DFT results

Crystal, Symmetry, Case, Method, Remark, Result, observed
Nb4ReMo, Cmmm, at 4.5 GPa, r2SCAN meta-GGA, -, lattice constant a 4.524 Å; lattice constant b 9.722 Å; lattice constant c 4.527 Å; density 10.90 g/cm³; mean distance to the nearest neighbour 2.751 Å; shortest distance from Mo to its first shell of neighbours 2.749 Å, -
TaV₃Pd₄, "Fmm2, No. 42", -, r2SCAN meta-GGA, doubtful: a reported test of magnetic order or of stability may not show what is said of it, lattice constant a 6.105 Å; lattice constant b 6.447 Å, -
La₄SnAsTe₂, "P2/m, No. 10", -, r2SCAN meta-GGA, -, lattice constant a 7.890 Å; lattice constant b 4.554 Å; lattice constant c 7.962 Å; density 6.178 g/cm³; mean distance to the nearest neighbour 3.177 Å; β of the conventional cell 109.3 °, -
Sr₂Al₂O₅, "Immm, No. 71", -, HSE06 hybrid DFT, -, lattice constant a 3.737 Å; lattice constant b 6.025 Å; lattice constant c 15.90 Å; density 2.868 g/cm³; mean distance to the nearest neighbour 1.870 Å, -
rhombohedral S, R-3, -, HSE06+D3, -, lattice constant a 10.92 Å; lattice constant c 4.538 Å; density 2.044 g/cm³; mean distance to the nearest neighbour 2.044 Å; shortest distance from S to its first shell of neighbours 2.044 Å; longest distance from S to its first shell of neighbours 2.044 Å, "a = 10.818, c = 4.28 Å (rhombohedral S6, hexagonal axes), density = 2.14 g/cm³ (epsilon rhombohedral (S6 rings))"
RuPd₂NiSi₄, "Pm, No. 6", +1% uniaxial strain along [010], r2SCAN meta-GGA, -, lattice constant a 5.552 Å; lattice constant b 3.180 Å; lattice constant c 6.228 Å; density 7.324 g/cm³; mean distance to the nearest neighbour 2.381 Å; shortest distance from Ru to its first shell of neighbours 2.427 Å, -
FeBi₂F₈, "C2/m, No. 12", +1.5% biaxial strain in the (001) plane, HSE06 hybrid DFT, -, lattice constant a 10.14 Å; lattice constant b 7.450 Å; lattice constant c 4.717 Å; density 6.235 g/cm³; mean distance to the nearest neighbour 2.112 Å; shortest distance from Bi to its first shell of neighbours 2.139 Å, -
TaCo₆Cu, "P4/mmm, No. 123", -, GGA-PBEsol, -, lattice constant a 3.579 Å; lattice constant c 7.065 Å; density 10.98 g/cm³; mean distance to the nearest neighbour 2.476 Å; shortest distance from Ta to its first shell of neighbours 2.531 Å; longest distance from Ta to its first shell of neighbours 2.572 Å, -
LaZn2GaAl, Imm2, -0.5% biaxial strain in the (001) plane, r2SCAN meta-GGA, -, lattice constant a 4.223 Å; lattice constant b 4.239 Å; lattice constant c 10.90 Å; density 6.238 g/cm³; mean distance to the nearest neighbour 2.665 Å; shortest distance from Al to its first shell of neighbours 2.554 Å, -
alpha-tetrathiafulvalene (C₆H₄S₄), -, at 4 GPa, r2SCAN+D3(BJ), -, lattice constant a 6.970 Å; lattice constant b 3.596 Å; lattice constant c 12.98 Å; density 2.123 g/cm³; mean distance to the nearest neighbour 1.302 Å; shortest distance from C to its first shell of neighbours 1.077 Å, "C6H4S4 (P21/c): a = 7.352, b = 4.018, c = 13.901 Å (single crystal, 290 K, single-crystal X-ray diffraction, on the paper's own axes)"
Sr₂Cu₂ZnO₂S₂, "I4/mmm, No. 139", -, HSE06 hybrid DFT, -, lattice constant a 4.013 Å; lattice constant c 17.81 Å; density 5.373 g/cm³; mean distance to the nearest neighbour 2.323 Å, "a = 4.008, c = 17.72 Å (powder X-ray diffraction)"
HfTa₂Ge₂, "P4/mbm, No. 127", -1% uniaxial strain along [110], r2SCAN meta-GGA, -, lattice constant a 6.921 Å; lattice constant c 3.550 Å; density 13.39 g/cm³; mean distance to the nearest neighbour 2.628 Å; shortest distance from Ta to its first shell of neighbours 2.644 Å; longest distance from Ta to its first shell of neighbours 2.740 Å, -
Mg₂Ta₃O₈, "C2/m, No. 12", -, r2SCAN meta-GGA, -, lattice constant a 10.92 Å; lattice constant b 5.994 Å; lattice constant c 5.066 Å; density 7.806 g/cm³; mean distance to the nearest neighbour 2.018 Å; β of the conventional cell 112.6 °, -
Fe₂PtNi₉, "Cmmm, No. 65", +1.5% uniaxial strain along [001], GGA-PBEsol, -, lattice constant a 4.976 Å; lattice constant b 14.92 Å; lattice constant c 3.560 Å; density 10.49 g/cm³; mean distance to the nearest neighbour 2.436 Å; shortest distance from Pt to its first shell of neighbours 2.488 Å, -
Hf₆ZnBi₂, "P6̄2m, No. 189", -, r2SCAN meta-GGA, -, lattice constant a 7.665 Å; lattice constant c 3.865 Å; density 13.13 g/cm³; mean distance to the nearest neighbour 2.845 Å, -
HfIr₅Al₄, "P4/mmm, No. 123", +2.25% uniaxial strain along [001], r2SCAN meta-GGA, -, lattice constant a 2.955 Å; lattice constant c 16.36 Å; density 14.50 g/cm³; mean distance to the nearest neighbour 2.619 Å; shortest distance from Hf to its first shell of neighbours 2.859 Å; longest distance from Hf to its first shell of neighbours 2.955 Å, -